DFT results

Q: What does r2SCAN+D3(BJ) give for a slab model of the (001) surface of TaSi2 (tantalum disilicide) (~8 Å thick, outermost Si replaced by Ge)?
A: The computed electronic band gap is 0.0 eV.

Q: What does PBE+D3(BJ) give for ordered Mg0.5Cd0.5Te (110) (space group I-42d, #122) (slab thickness = 11.4 Å)?
A: The computed electronic band gap is 1.9 eV.

Q: What does DFT-PBE give for the (11-20) surface of ZrNbN2 (space group P-6m2) (9.2 Å film)?
A: The computed electronic band gap is 0.0 eV.

Q: What does HSE06@PBE give for CuPt-type In0.5Ga0.5P?
A: The computed electronic band gap is 1.2 eV.
Experimentally, it has a band gap of 1.8 eV (CuPt-ordered, 298 K, spontaneously ordered sample, approximate value).

Q: What does DFT (LDA) give for Sn8Ge4Pb3Si (space group P3m1)?
A: The computed electronic band gap is 0.0 eV.

Q: What does PBE+D3(BJ) give for a sheet of Hf3Se5Te (space group Cm) (2 layers)?
A: The computed electronic band gap is 0.0 eV.

Q: What does PBE0@PBE give for ordered GaP0.8Sb0.2 (space group Imm2, #44)?
A: The computed electronic band gap is 1.9 eV.

Q: What does HSE06@PBE give for AlInGa6As8 (space group I-42m, #121)?
A: The computed electronic band gap is 1.5 eV.

Task: estimate the DFT-PBE result for a slab model of the (001) surface of Ta2WSi6 (~13 Å thick ({0001} of the parent hexagonal lattice), outermost Ta replaced by Nb).
Answer: computed electronic band gap 0.0 eV

Q: What does DFT-PBE give for an atomically thin sheet of Si3H (Br substituted for the outermost H atoms)?
A: The computed electronic band gap is 0.9 eV.

Q: What does hybrid DFT (HSE06) give for ordered Sc0.5Al0.5N (110) (space group P4/mmm, #123) (slab thickness = 8.7 Å)?
A: The computed electronic band gap is 2.5 eV.

Q: What does HSEsol give for cubic mercury telluride (110) (space group F-43m, #216) (slab thickness = 9.4 Å)?
A: The computed electronic band gap is 1.1 eV.
Experimentally, bulk HgTe (F-43m) has a band gap of 0 eV (a semimetal, at an unstated temperature).

Q: What does GLLB-SC give for ferroelectric LiTaO3 (space group R3c)?
A: The computed electronic band gap is 6.4 eV.
As measured, it has a band gap of 4.8 eV (powder, UV-vis diffuse reflectance).

Q: What does r2SCAN+rVV10 give for PdZrWS6 (space group Cm, #8)?
A: The computed electronic band gap is 0.0 eV.

Q: What does LDA (VWN) give for the (110) surface of Pd (space group Fm-3m) (9.6 Å film)?
A: The computed electronic band gap is 0.0 eV.
Measurements on bulk Pd (Fm-3m) find a band gap of 0 eV (a metal, no gap).

Task: estimate the HSE06@PBE result for a (0001) film of In2O3 (about 10 Å thick, with Y for the outermost In).
Answer: computed electronic band gap 3.3 eV

Task: estimate the r2SCAN+D3(BJ) result for a sheet of Ga2SeS (space group R3m) (2 layers).
Answer: computed electronic band gap 2.1 eV

Q: What does revTPSS give for Ti2PtPdSi2 (100) (space group Pmn2_1, #31) (slab thickness = 7.6 Å)?
A: The computed electronic band gap is 0.0 eV.

Task: estimate the HSE06@PBE result for Na2TaSbO6 (space group P21/c).
Answer: computed electronic band gap 4.5 eV

Task: estimate the HSEsol result for Cu2InAlO4 (space group P-3m1, #164).
Answer: computed electronic band gap 1.9 eV

Q: What does hybrid DFT (HSE06) give for a sheet of BiSb3Te6 (space group Cm) (2 layers)?
A: The computed electronic band gap is 0.7 eV.
When bulk BiSb3Te6 (alloy, R-3m) is measured, the band gap is 0.17 eV (FTIR absorption edge).

Q: What does HSE06@PBE give for an atomically thin sheet of ordered Hf0.25Zr0.75S2 (space group P-3m1, #164) (2 monolayers)?
A: The computed electronic band gap is 2.0 eV.

Task: estimate the DFT-PBEsol result for PdPtTe4 (space group C2/m, #12).
Answer: computed electronic band gap 0.0 eV

Q: What does DFT (r2SCAN) give for Li4CaB2O6 (space group Pnnm, #58)?
A: The computed electronic band gap is 5.4 eV.

Task: estimate the RPBE result for a (010) film of NbMo (about 9 Å thick ({110} on the underlying cubic axes)).
Answer: computed electronic band gap 0.0 eV

Q: What does PBE+D3 give for an atomically thin sheet of ordered InSe0.5S0.5 (space group R3m, #160) (1 layer thick)?
A: The computed electronic band gap is 1.7 eV.

Q: What does AM05 give for a slab model of the (110) surface of GeNiSi (around 8 Å in thickness)?
A: The computed electronic band gap is 0.0 eV.

Task: estimate the revPBE result for Fe4Co (space group C2/c, #15).
Answer: computed electronic band gap 0.0 eV

Q: What does DFT-PBE give for SrCaHfZrO6 (space group I-4, #82)?
A: The computed electronic band gap is 4.0 eV.

Q: What does HSE06@PBE give for ordered Ge0.5Si0.5O2 (001) (space group P2_1, #4) (slab thickness = 21.1 Å)?
A: The computed electronic band gap is 4.8 eV.

Q: What does DFT-PBE give for ordered In0.5Ga0.5N (010) (space group Pmc2_1, #26) (slab thickness = 17.7 Å)?
A: The computed electronic band gap is 0.4 eV.
Measurements on In0.5Ga0.5N (alloy, wurtzite, P63mc) find a band gap of 1.75 eV (film, 295 K, optical absorption).

Task: estimate the DFT-PBEsol result for ScLuO3 (001) (space group C2/m, #12) (slab thickness = 11.7 Å).
Answer: computed electronic band gap 3.8 eV